First-principles data

GGA-PBEsol run on CuMo₂ (P3̄m1) finished: density = 9.818 g/cm^3, ⟨dNN⟩ = 2.667 Å, unit-cell parameter a = 2.690 Å, lattice constant c = 27.57 Å, average Mo-site bond length (12 nearest neighbors) = 2.759 Å
rev-vdW-DF2 run on SbBN₂ (P6̄m2) finished: density = 4.493 g/cm^3, ⟨dNN⟩ = 1.871 Å, unit-cell parameter a = 3.055 Å, lattice constant c = 22.02 Å, average Sb-site bond length (3 nearest neighbors) = 1.979 Å
PBE+D3(BJ) run on SnS₂ (Pa3̄) finished: density = 4.824 g/cm^3, ⟨dNN⟩ = 2.584 Å, unit-cell parameter a = 6.314 Å, shortest interatomic distance involving Sn = 2.584 Å; vs lab value: SnS2 (α): density 4.5 g/cm³
GGA-PBEsol run on tetragonal perovskite TiBaO₃ finished: density = 6.072 g/cm^3, ⟨dNN⟩ = 2.086 Å, unit-cell parameter a = 3.962 Å, lattice constant c = 4.062 Å, average Ba-site bond length (8 nearest neighbors) = 2.794 Å; vs lab value: density 6.01 g/cm³ (tetragonal, single crystal), a = 3.992, c = 4.038 Å (tetragonal perovskite, 300 K, high-resolution XRD)
r2SCAN+D3(BJ) run on Hg4Ga4SSe7 (P3m1) finished: density = 6.974 g/cm^3, ⟨dNN⟩ = 2.571 Å, unit-cell parameter a = 3.720 Å, lattice constant c = 33.10 Å, average Hg-site bond length (4 nearest neighbors) = 2.746 Å
GGA-PBE run on AlSb (P6̄m2) finished: density = 5.379 g/cm^3, ⟨dNN⟩ = 3.130 Å, unit-cell parameter a = 3.254 Å, lattice constant c = 5.006 Å, average Al-site bond length (12 nearest neighbors) = 3.192 Å; vs lab value: AlSb (zincblende, F-43m): density 4.279 g/cm³
GGA-PBE run on Sn₃ScGe₄ (Pm3̄m) finished: density = 6.022 g/cm^3, ⟨dNN⟩ = 2.878 Å, unit-cell parameter a = 5.756 Å, average Ge-site bond length (6 nearest neighbors) = 2.878 Å
GGA-PBEsol run on HfSc₂O₅ (Cmc2₁) finished: density = 5.472 g/cm^3, ⟨dNN⟩ = 2.027 Å, unit-cell parameter a = 3.932 Å, unit-cell parameter b = 10.35 Å, lattice constant c = 10.40 Å, average Hf-site bond length (6 nearest neighbors) = 2.081 Å
PBE+D3(BJ) run on LaTeCl (P6₃mc) finished: density = 5.104 g/cm^3, ⟨dNN⟩ = 3.001 Å, unit-cell parameter a = 4.750 Å, lattice constant c = 10.06 Å, average La-site bond length (6 nearest neighbors) = 3.060 Å
GGA-PBE run on Sn₃Mg₄SiAs₈ (P3m1) finished: density = 4.061 g/cm^3, ⟨dNN⟩ = 2.523 Å, unit-cell parameter a = 8.545 Å, lattice constant c = 6.988 Å, average distance from the As site to the atoms in its nearest-neighbour shell = 2.569 Å
GGA-PBE run on TaP (P6̄m2) finished: density = 11.02 g/cm^3, ⟨dNN⟩ = 2.543 Å, unit-cell parameter a = 3.324 Å, lattice constant c = 3.338 Å, average Ta-site bond length (6 nearest neighbors) = 2.543 Å; vs lab value: TaP (I41md): density 11.143 g/cm³ (X-ray)
GGA-PBEsol run on HfSn₃O₈ (P2) finished: density = 7.644 g/cm^3, ⟨dNN⟩ = 2.037 Å, unit-cell parameter a = 4.808 Å, unit-cell parameter b = 5.728 Å, lattice constant c = 5.227 Å, conventional-cell β = 90.76 deg